Simulation summary

Compound & Symmetry & Case & Theory & Remark & Result & expt. \\
\hline
Cu2CdSnS4 & C2 & - & r2SCAN & - & average volume per atom 21.2 Å^3/atom & - \\
Ga$_2$Ir$_2$Mg & #127 & - & MACE-MPA-0 (machine-learned potential) & doubtful: the cell is unstable against strain in DFT & elastic stiffness constant C$_{11}$ 66.08 GPa; elastic stiffness constant C$_{12}$ 324.4 GPa; elastic stiffness constant C$_{13}$ 126.0 GPa; elastic stiffness constant C$_{33}$ 374.4 GPa; elastic stiffness constant C$_{44}$ 64.61 GPa & - \\
Al$_3$InSb$_3$As & #156 & - & SCAN+rVV10 & - & formation energy -0.21 eV/atom & - \\
Ga$_2$SrP$_2$ & #194 & - & PET-OMAD-S+D3(BJ) (machine-learned potential) & - & lowest zone-center optical phonon frequency (negative if imaginary) 54.40 cm-1 & - \\
CsNa2As & Fm-3m & - & LDA & - & elastic stiffness constant C$_{44}$ 3.60 GPa; Hill-averaged Poisson ratio 0.359 & - \\
SnNb$_2$SSe$_5$ & #156 & - & r2SCAN+D3(BJ) & - & average volume per atom 22.9 Å^3/atom & - \\
C$_{28}$H$_{26}$Ge$_2$ & #2 & - & rVV10 & - & compression modulus 8 GPa & - \\
RbCsH$_2$Cl$_4$ & #97 & - & HSE06 & - & formation energy -1.33 eV/atom & - \\
VSi$_2$C$_3$ & #36 & Cmc21 order with 56% unlike pairs & r2SCAN & - & density of states within about 0.4 eV of the Fermi energy 0.295 states/eV per atom; DOS spin polarization near E$_F$ 97.13 %; highest spin magnetic moment among all atomic sites 1.035 Bohr magnetons; relative energy vs. the Cmc21 ordering with 44% heteroatomic pairs 43.52 meV per atom & - \\
FeSc$_3$Se$_6$ & #148 & - & r2SCAN & - & ρ 4.609 g/cc; mean nearest-neighbour distance 2.593 angstrom; lattice constant a 11.10 angstrom; c-axis length 13.46 angstrom; Se-site bond length averaged over the 4 nearest neighbours 2.685 angstrom & - \\
Al$_{16}$MgCa$_3$ & #6 & - & r2SCAN & - & density of states within about 0.4 eV of the Fermi energy 0.417 states/eV per atom & - \\
A15 V$_3$Ge & #223 & +1.12% shear strain between [001] and [110] & PET-OMat-S (machine-learned potential) & - & strain energy 0.289 meV per atom; shearing stress 0.603 GPa & - \\
A15 V3Sn & Pm-3n & - & r2SCAN & - & lattice constant a 4.935 angstrom; ρ 7.502 g/cc; mean nearest-neighbour distance 2.540 angstrom; smallest first-neighbour distance of vanadium 2.468 angstrom; distance from vanadium to the furthest atom in its first coordination sphere 3.022 angstrom & a = 4.96 Å (X-ray diffraction) \\
LuTe (lutetium monotelluride) & #194 & - & BEEF-vdW & doubtful: it includes the strain energy of another functional's geometry & formation energy -1.03 eV/atom & - \\
Cu$_2$NbMg & #225 & - & HISS & - & elastic stiffness constant C$_{44}$ 87.12 GPa; Hill-averaged Poisson ratio 0.294; isotropic aggregate V$_P$ 5.572 km s⁻¹; isotropic aggregate V$_S$ 3.010 km s⁻¹; Debye temperature from elastic constants 407.2 K & - \\
Au2GeTe3 & Imm2 & - & PBEsol & - & formation energy 0.00 eV/atom & - \\